Calculated properties

* AlTi3 [Pm-3n], lattice parameters set to V3Al values: HSE density of states within about 0.2 eV of the Fermi level 0.819 states/eV per atom
* Al5Cu3Pt2 [P4/mmm], +1.2% [110] uniaxial strain: r²SCAN density of states within about 0.2 eV of the Fermi level 0.254 states/eV per atom, energy relative to the unstrained cell 0.541 meV/atom, uniaxial stress, positive in tension 1.281 GPa
* TiZrHf2N4 [C2/m], -1% [100] uniaxial strain: LDA density of states within about 0.2 eV of the Fermi level 0.367 states/eV per atom
* La4As2SbBi [P2/m], +2.4% uniaxial strain along [100], other dimensions held: HSE density of states within about 0.2 eV of the Fermi level 0.055 states/eV per atom
* φ-In2Ag, +0.5% [110] uniaxial strain: vdW-DF3-opt1 density of states within about 0.2 eV of the Fermi level 0.405 states/eV per atom
* VTiN2 [R-3m], -2.25% (0001) biaxial strain, out-of-plane dimension fixed: TM density of states within about 0.2 eV of the Fermi level 0.552 states/eV per atom
* MgLi3 [Fm-3m], lattice parameters set to Li3Tl values: HSE density of states within about 0.2 eV of the Fermi level 0.428 states/eV per atom, mean Fermi velocity 8.784 10⁵ m/s
* Ni2Co4WMo [Cmmm], (010) biaxial strain, ε = +1.2%: r²SCAN density of states within about 0.2 eV of the Fermi level 1.099 states/eV per atom, energy relative to the unstrained cell 3.638 meV/atom, mean in-plane stress, positive in tension 3.962 GPa
* Cd2Zn4Ru [I4/mmm]: HSE density of states within about 0.2 eV of the Fermi level 0.345 states/eV per atom, shear modulus (Hill average) 49.14 GPa, Young's modulus (Hill average) 126.0 GPa, elastic constant C11 180.7 GPa, elastic constant C12 34.23 GPa, elastic constant C13 74.37 GPa
* L12 Mn3Ge [Pm-3m], -0.8% biaxial strain in the (111) plane: GGA-PBEsol density of states within about 0.2 eV of the Fermi level 1.104 states/eV per atom, mean Fermi velocity 1.873 10⁵ m/s, spin polarisation near the Fermi level 63.85 %, largest spin moment on one atom 1.656 μB, energy relative to the unstrained cell 2.407 meV/atom, mean in-plane stress, positive in tension -3.945 GPa; vs measured: unstrained Mn3Ge (Pm-3m): ordered moment 0.87 μB (powder, for Mn, saturation magnetisation per Mn)
* FeSrBa2S6 [I4/m]: r²SCAN density of states within about 0.2 eV of the Fermi level 0.505 states/eV per atom, spin polarisation near the Fermi level -79.97 %, largest spin moment on one atom 2.686 μB
* AgMn4C2As [P-6m2]: HISS (remark: doubtful) density of states within about 0.2 eV of the Fermi level 0.332 states/eV per atom
* Sn2Mn2La [I4/mmm]: r²SCAN (remark: not the ground state) density of states within about 0.2 eV of the Fermi level 0.407 states/eV per atom, spin polarisation near the Fermi level -44.56 %, largest spin moment on one atom 4.031 μB
* Sc2SbO2 [I4/mmm]: GGA-PBEsol density of states within about 0.2 eV of the Fermi level 0.119 states/eV per atom
* Ni2ZrLaGe2 [P-3m1]: HSE density of states within about 0.2 eV of the Fermi level 0.325 states/eV per atom
* GaMn4C2As [P-6m2], magnetic ordering: ferromagnetic: GGA-PBEsol density of states within about 0.2 eV of the Fermi level 0.588 states/eV per atom, spin polarisation near the Fermi level -25.34 %, largest spin moment on one atom 1.734 μB